First-principles data

| Formula | Space group | Case | Theory | Remark | Result | observed |
|---|---|---|---|---|---|---|
| strontium tellurite | P2₁/c | Bi(Te), sublattice concentration 1/8 | PBEsol | - | net spin moment of the cell 1 μB; largest spin moment on one atom 0.228 μB | - |
| Zn₂HgCd₄S₇ | Cm | - | HSE06 | - | calculated widest gap near the Fermi level 1.994 eV; calculated gap between filled and empty levels 1.994 eV | - |
| Zr₃SiS₈ | P3̄m1 | - | LDA | - | bulk modulus 48 GPa | - |
| Ti6N2O | P-31m | - | PBEsol+DMFT | - | largest lasting moment of a d shell in the paramagnet 0.123 μB; largest instantaneous moment of a d shell 1.549 μB; mass enhancement of the quasiparticles 1.190 | - |
| AlGa₆As₇ | R3 | neutral Ga(As) (site 3 of 3), 42-site supercell, all Δμ = 0 relative to the elemental phases | r2SCAN | doubtful | formation energy 2.55 eV | - |
| Ba3SiO5 | I4/mcm | Pt substituting for Si, 1 in 4 | DD-RSH-CAM | - | calculated gap between filled and empty levels 3.290 eV; net spin moment of the cell 2 μB; largest spin moment on one atom 0.734 μB | - |
| TeSe₂ | C2 | sheet, 1-layer-thick film | LDA | - | calculated band gap 1.69 eV | - |
| NiRu₄Zr₅ | P4/mmm | (110) facet, film thickness 4.5 Å | LDA | - | work function 3.74 eV | - |
| SnAg₇Au₃ | P3m1 | neutral Au(Ag) (next to 7 Ag, 2 Au and 2 Sn), cell size N_atoms = 33 | r2SCAN+SOC | - | density of states within about 0.4 eV of the Fermi level 0.282 states/eV per atom | - |
| Ga₆PdCe | P4/mmm | - | PBEsol | - | lattice constant a 4.317 Å | a = 4.35, c = 7.922 Å (single crystal, single-crystal X-ray diffraction) |
| BaMg2Au | R3m | (11-20) surface, 4.8 Å film | HSE06 | - | work function 2.54 eV | - |
| Pt2Pd7 | P-31m | (11-20) surface, 4.8 Å film | HISS | - | calculated band gap 0.00 eV | - |
| δ-strontium metasilicate | - | Lu(Sr) (site 3 of 3), sublattice concentration 1/6 | PBEsol+D3(BJ) | doubtful: it includes the strain energy of another functional's geometry | substitution energy 2.00 eV | - |
| Pt₉TiHf₂ | P4/mmm | neutral v(Pt) (site 3 of 4), 24-site supercell, all Δμ = 0 relative to the elemental phases | TM | doubtful: it includes the strain energy of another functional's geometry | formation energy 2.82 eV | - |
| Ga3PAsSb | Cm | - | PBEsol | - | bulk modulus 65 GPa | - |
| TaVCSi | P3̄m1 | neutral Taᵢ, cell size N_atoms = 32 | r2SCAN | - | density of states within about 0.4 eV of the Fermi level 0.444 states/eV per atom | - |